DFT results

## alpha-CsCl [Pm-3m]
PBE results
volume: 37.1 Å³ per atom
expt.: volume = 35.04 Å³/atom (diffraction)

## ScSbSe2Te [R3m]
PBE+D3(BJ) results
volume: 26.2 Å³ per atom

## Cs2O6BrCl [Cm]
PBEsol results
volume: 19.5 Å³ per atom

## BiIn4P3 [I4mm, #107]
PBEsol results
volume: 24.0 Å³ per atom

## Sn2ZrHfSr4O12 [I4/m, #87]
PBE results
volume: 14.1 Å³ per atom

## beta-Sn3N4 [P6_3/m, #176]
PET-MAD-S 1.6+D3(BJ) (machine-learned potential) results
volume: 16.6 Å³ per atom

## In2GaAlSbAs3 [Cm]
PET-OMAD-S (machine-learned potential) results
volume: 26.9 Å³ per atom

## Nb2S5 [C2, #5]
PET-OMat-S (machine-learned potential) results
volume: 26.7 Å³ per atom

## Cr2Nb2CN [P4mm, #99]
LDA results
volume: 10.9 Å³ per atom

## SrBiO2Cl [Cmcm]
LDA results
volume: 19.0 Å³ per atom

## Cd3SSe2 [P-3m1, #164]
MACE-MPA-0 (machine-learned potential) results
volume: 22.7 Å³ per atom

## ferroelectric NbLiO3
MACE-MPA-0 (machine-learned potential) results
volume: 11.2 Å³ per atom
expt.: volume = 10.62 Å³/atom (293 K, diffraction)

## Te [Pm-3m, #221]
r2SCAN results
volume: 32.5 Å³ per atom
expt.: Te (P3221): volume = 33.77 Å³/atom (diffraction)

## Pb2SSe [P4/nmm]
PBEsol results
volume: 27.1 Å³ per atom

## Zn4Cd2PtPdSc4 [Cm, #8]
PBEsol results
volume: 17.3 Å³ per atom

## Al5PAs3Sb [R3m, #160]
PBE results
volume: 24.2 Å³ per atom

## Ga2Al3As2P3 [Cm]
PBE results
volume: 21.9 Å³ per atom

## orthorhombic Ag2SO4
MACE-MPA-0 (machine-learned potential) results
volume: 14.6 Å³ per atom
expt.: volume = 13.40 Å³/atom (diffraction)

## ordered Mo0.25W0.75S3 [P4, #75]
rev-vdW-DF2 results
volume: 24.1 Å³ per atom

## wurtzite CuCl
PBE results
volume: 20.0 Å³ per atom
expt.: volume = 21.25 Å³/atom (diffraction)

## ordered Cd0.75Hg0.25Te [Cm, #8]
PBEsol results
volume: 34.3 Å³ per atom

## MgCaC2N4 [C2/m, #12]
PET-OMAD-S (machine-learned potential) results
volume: 12.5 Å³ per atom

## B2 AgMg
PBE+D4 results
volume: 18.2 Å³ per atom
expt.: volume = 18.16 Å³/atom (diffraction)

## GeSi2N4 [P2_1/m, #11]
PBE results
volume: 11.3 Å³ per atom

## ordered Ge0.5Sn0.5O2 [Cmmm, #65]
PBE results
volume: 11.1 Å³ per atom

## monoclinic ZrO2 [P21/c]
SevenNet-l3i5+D3(BJ) (machine-learned potential) results
volume: 12.0 Å³ per atom
expt.: volume = 11.74 Å³/atom (diffraction)

## TiTaW2 [Cmm2]
EAM (force field) results
volume: 16.8 Å³ per atom

## TiZrZn2O6 [C2/m, #12]
PW91 results
volume: 12.8 Å³ per atom

## ordered Sn1.5Si1.5N4 [Pm, #6]
r2SCAN results
volume: 13.3 Å³ per atom

## Zn2MgHgS2Se2 [Ima2, #46]
PBEsol results
volume: 23.1 Å³ per atom

## tetragonal PbBaO3 [I4/mcm, #140]
PBEsol results
volume: 15.6 Å³ per atom
expt.: PbBaO3 (C2/m): volume = 15.47 Å³/atom (diffraction)

## Zn3MgS3Se [R3m, #160]
PET-OMAD-S (machine-learned potential) results
volume: 20.8 Å³ per atom